Calculated properties

When tetragonal ordered Ga0.25Al0.75Sb (#115) is calculated with PBEsol, the volume per atom is 29 Å3/atom.
When trigonal Zn2CaP2 (#164) is calculated with PBEsol, the density ρ is 4.171 g cm⁻³, the avg. NN distance rNN is 2.506 Å, the lattice parameter a is 3.987 Å, the cell length c is 6.734 Å and the mean distance d_avg of the 7 nearest atoms from the Zn site is 2.640 Å. Measurements on Zn2CaP2 (P-3m1) find a = 4.038, c = 6.836 Å (trigonal P-3m1 Zintl phase, powder X-ray diffraction refinement).
We ran MACE-MPA-0 (machine-learned potential) on tetragonal ordered Ge0.25Si0.75 (#115) ((001) biaxial strain, ε = -1.6%) and found that its energy difference ΔE with respect to the unstrained lattice is 4.085 meV atom⁻¹ and its half-trace of the in-plane stress tensor (compression negative) is -1.964 GPa.
We ran PBEsol on HfOs (Pm-3m) and found that its density of electronic states g(E) within roughly 0.2 eV on either side of the Fermi level is 0.180 states/eV per atom, its arithmetic mean of the Voigt and Reuss shear moduli is 124.1 GPa, its polycrystalline Young's modulus (Hill) is 317.3 GPa, its C11 is 428.6 GPa, its C12 is 143.7 GPa and its C44 is 113.1 GPa.
When hexagonal BP (#194) is calculated with GFN1-xTB (tight binding) (remark: doubtful: it relaxed to a cell whose proportions differ from the given one's by over 8%), the volume per atom is 11 Å3/atom. In experiments on BP (F-43m), the volume is 11.77 Å³/atom (diffraction).
When wurtzite GaN (#186) (under uniaxial strain of -1% in the [0001] direction) is calculated with PET-OMAD-S (machine-learned potential), the volume per atom is 11 Å3/atom. In the lab, unstrained GaN (P63mc) shows a volume of 11.52 Å³/atom (diffraction).
We ran PBEsol on 2H-LiNbS2 (P63/mmc) (at 3 GPa) and found that its frequency of the lowest Γ-point optical mode (negative values denote imaginary frequencies) is 68.19 cm-1, its directionally averaged lattice thermal conductivity κL at 300 K is 17.80 W/m·K, its 300 K lattice thermal conductivity (LTC) transverse to the c axis is 23.86 W/m·K, its c-axis component of the lattice thermal conductivity tensor at 300 K is 5.673 W/m·K and its mean κ_lat of the monoisotopic crystal at T = 300 K is 18.16 W/m·K.
When trigonal PbAs2O6 (#162) is calculated with LDA, the ΔHf is -1.6 eV/atom.
We ran PBEsol on ε-HfH2 ((001) biaxial strain, ε = -0.8%) and found that its density of electronic states g(E) within roughly 0.2 eV on either side of the Fermi level is 0.184 states/eV per atom, its average band velocity magnitude at EF is 4.711 10⁵ m/s, its intraband plasma frequency ωp (isotropic average) is 3.980 eV, its free-carrier plasma energy in the ab plane is 3.933 eV, its Drude plasma energy ħω_p along the c axis is 4.074 eV and its ρ0λ averaged over transport directions is 18.51 10⁻¹⁶ Ω m².
We ran PBEsol on α-B (R-3m) (-2.4% biaxial strain in the (10-10) plane) and found that its hole effective mass mh* harmonically averaged over directions is 0.273 m_e, its energy difference ΔE with respect to the unstrained lattice is 15.63 meV atom⁻¹ and its half-trace of the in-plane stress tensor (compression negative) is -15.11 GPa. In experiments on unstrained B (β-rhombohedral, R-3m), the hole mass is 1.8 m_e.
When C15 Zn2Zr (#227) is calculated with PBEsol, the ΔHf is -0.3 eV/atom. Measurements on it find a formation enthalpy of -148 kJ/mol, or -0.512 eV/atom (298 K).
We ran PBEsol on Na2O (Fm-3m) (-3% uniaxial strain along [001]) (remark: doubtful) and found that its hole effective mass mh* harmonically averaged over directions is 1.292 m_e.
When cubic ordered Ta0.5Nb0.5Ir3 (#225) is calculated with PET-OMAD-S (machine-learned potential), the polycrystalline shear wave velocity is 3.129 km s⁻¹ and the Debye temperature from elastic constants is 422.3 K.
We ran PBE0 on B1 PbSe ((111)-plane biaxial strain: -1.5%, cell clamped out of plane) and found that its calculated minimum direct energy gap is 1.222 eV. Measurements on unstrained PbSe (rocksalt, Fm-3m) find a smallest direct gap of 0.29 eV (300 K, direct).
We ran PBEsol on B1 ScS (remark: without LO-TO splitting) and found that its maximum zone-center phonon frequency (no LO-TO splitting) is 326 cm-1.
We ran PET-OMAD-S (machine-learned potential) on cubic LiH (#225) and found that its arithmetic mean of the Voigt and Reuss shear moduli is 37.62 GPa, its polycrystalline Young's modulus (Hill) is 84.54 GPa, its C11 is 87.12 GPa, its C12 is 12.61 GPa, its C44 is 37.86 GPa and its Poisson's ratio (Hill) is 0.124. Experimentally, it has a shear modulus of 35.6 GPa (powder, ultrasonic pulse-echo), a Young's modulus of 77.6 GPa (polycrystal, 298 K, 7Li isotope, ultrasound), a C11 of 65.31 GPa (single crystal, 298 K, natural Li isotopes, adiabatic), a C12 of 14.76 GPa (single crystal, 298 K, natural Li isotopes, adiabatic), a C44 of 46.04 GPa (single crystal, 298 K, natural Li isotopes, adiabatic) and a Poisson's ratio of 0.086 (polycrystal, 298 K, 7Li isotope, ultrasound).